Computed values

Calculations on YCo₂Ni₂Sn₆ (space group Fmm2) with MACE-MPA-0 (machine-learned potential) yield a B0 of 92 GPa.
With PET-OMAD-S+D3(BJ) (machine-learned potential), we obtain for RbK₃Te₂Br₈I₄ (space group Pm) an E_form of -1.2 eV/atom.
Calculations on PdNi₅Se₈ (space group F-43m) with PBEsol yield an E_form of -0.3 eV/atom.
With PBEsol, we obtain for FePtNi₄ (space group P2/m) a vL (polycrystal) of 5.580 km/s, a polycrystalline transverse sound velocity of 2.967 km/s and a θD from elastic constants of 438.0 K.
Calculations on MgY2GeO6 (space group R-3) with HSE06 yield a cell volume per atom of 11 Å³ per atom.
With HSE06, we obtain for RuPtO₄ (space group P2₁/c) a DOS within ~0.4 eV of EF of 0.096 states/eV per atom.
Calculations on antiperovskite tetramanganese nitride with MACE-MPA-0 (machine-learned potential) yield a cell volume per atom of 10 Å³ per atom. As measured, it has a volume of 11.57 Å³/atom (diffraction).
Calculations on Hf2Si (space group P-62m) with LDA yield a DOS within ~0.4 eV of EF of 0.596 states/eV per atom.
Calculations on CaCu₂O₂ (space group I4₁/amd) with HSE06 yield an E_form of -1.5 eV/atom.
With PET-OMat-S (machine-learned potential), we obtain for Nb₇Ru (100) (space group I4/mmm) (11.4-Å-thick slab) an E_surf of 2.2 J m-2.
With PET-MAD-S 1.6 (machine-learned potential), we obtain for Li₃BrI₂ (space group Imm2) a cell volume per atom of 30 Å³ per atom.
With PBEsol, we obtain for FeCo7 (space group P-6m2) a calculated band gap of 0.0 eV.
Calculations on the neutral O interstitial in K₂NaTlI₄ (space group P2/m) (32 atoms per supercell, pure elements as reference) with r2SCAN yield a defect formation energy of 0.5 eV.
Calculations on Zn6S2Se3Te (space group P-4m2) with r2SCAN yield a calculated widest band gap in the vicinity of the Fermi level of 1.624 eV and a calculated electronic gap between occupied and empty levels of 1.624 eV.
With HSE06, we obtain for ZrRhGa (space group Amm2) a DOS within ~0.4 eV of EF of 0.484 states/eV per atom.
Calculations on a neutral Sc vacancy (13-fold site) in Sc9Ga3O2 (space group P-3m1) (28-atom cell) with r2SCAN yield a DOS within ~0.4 eV of EF of 0.780 states/eV per atom.